1. intermetallic Sr3AlIn2 (space group #123): DFT (PBEsol) ΔH_f -0.33 eV per atom
2. cadmium zinc telluride (Cd2Zn5Te7) (space group #160): DFT (PBEsol) ΔH_f -0.38 eV per atom
3. CuGeSb (space group #198): MACE-MPA-0 (machine-learned potential) ΔH_f 0.13 eV per atom
4. barium strontium copper phosphide (BaSrCu2P2) (space group #164): DFT (PBEsol) ΔH_f -0.82 eV per atom
5. ordered InAs0.2Sb0.8 (space group #8): PET-MAD-S 1.6+D3(BJ) (machine-learned potential) ΔH_f -0.23 eV per atom
6. Cd2Zn3S5 (space group R3m): DFT (PBEsol) ΔH_f -0.73 eV per atom
7. RuPt2Ag (space group P4/mmm): optPBE-vdW ΔH_f 0.02 eV per atom
8. BaSrGe4As4 (space group #10): r²SCAN+rVV10 ΔH_f -0.47 eV per atom
9. barium bismuth oxide (Ba2BiO6) (space group #225): DFT-LDA (remark: doubtful: it includes the strain energy of another functional's geometry) ΔH_f -1.48 eV per atom
10. lanthanum copper silver germanide (La2CuAgGe2) (space group #187): DFT (PBEsol) ΔH_f -0.65 eV per atom
11. ordered MnIn0.5Al0.5 (space group #123): AM05 (remark: doubtful: it includes the strain energy of another functional's geometry) ΔH_f 0.05 eV per atom
12. intermetallic Au2Ga2Sn (space group #164): HSE06 hybrid DFT ΔH_f -0.12 eV per atom
13. Rb2LiSbCl6 (space group #225): HSE06 hybrid DFT ΔH_f -1.58 eV per atom
14. titanium niobium germanide (Ti2NbGe6) (space group #21): AM05 ΔH_f -0.52 eV per atom
15. IrLiIn2 (space group Fm-3m): BEEF-vdW ΔH_f -0.28 eV per atom
16. calcium lanthanum palladium antimonide (CaLaPd2Sb2) (space group #164): r2SCAN meta-GGA ΔH_f -1.13 eV per atom
17. intermetallic MgYZn2Hg (space group #119): DFT-LDA ΔH_f -0.36 eV per atom
18. intermetallic TiAg2 (space group #63): r2SCAN meta-GGA (remark: not the ground state) ΔH_f 0.03 eV per atom
19. hafnium zirconium iridium arsenide (HfZr3Ir4As4) (space group #215): HSE06 hybrid DFT ΔH_f -1.15 eV per atom
20. Ge2TiCl8 (space group #12): rVV10 ΔH_f -1.34 eV per atom
21. cesium silver tin chloride (CsAgSnCl6) (space group #149): AM05 (remark: doubtful: it includes the strain energy of another functional's geometry) ΔH_f -1.07 eV per atom
22. yttrium indium sulfide (Y2InS) (space group #166): r²SCAN+rVV10 ΔH_f -1.49 eV per atom
23. ordered In0.6Al0.4N (space group #119): DFT (PBEsol) ΔH_f -0.52 eV per atom
24. Ti2Ga (space group P63/mmc): r2SCAN meta-GGA ΔH_f -0.46 eV per atom [expt.: formation enthalpy -117 kJ/mol (powder, 298 K, direct synthesis calorimetry)]
25. spinel TiS2: r2SCAN meta-GGA ΔH_f -1.50 eV per atom [expt.: TiS2 (hexagonal, P-3m1): formation enthalpy -407.1 kJ/mol (298 K)]
26. tantalum niobium nitride (TaNb2N) (space group #65): r²SCAN+rVV10 ΔH_f -0.68 eV per atom
27. intermetallic ZrNbAl6 (space group #65): LAK ΔH_f -0.48 eV per atom
28. chalcopyrite CuBSe2 (space group #122): DFT-LDA ΔH_f -0.14 eV per atom
29. cesium calcium lanthanum iodide (CsCaLaI6) (space group #149): DFT (PBEsol) ΔH_f -1.76 eV per atom
30. intermetallic NbRh2Cu (space group #225): r²SCAN+D3(BJ) ΔH_f -0.41 eV per atom
31. calcium zinc gallium silicide (CaZnGa2Si) (space group #44): DFT (PBEsol) ΔH_f -0.34 eV per atom
32. BaB2SiS6 (space group #1): HSE06 hybrid DFT ΔH_f -0.99 eV per atom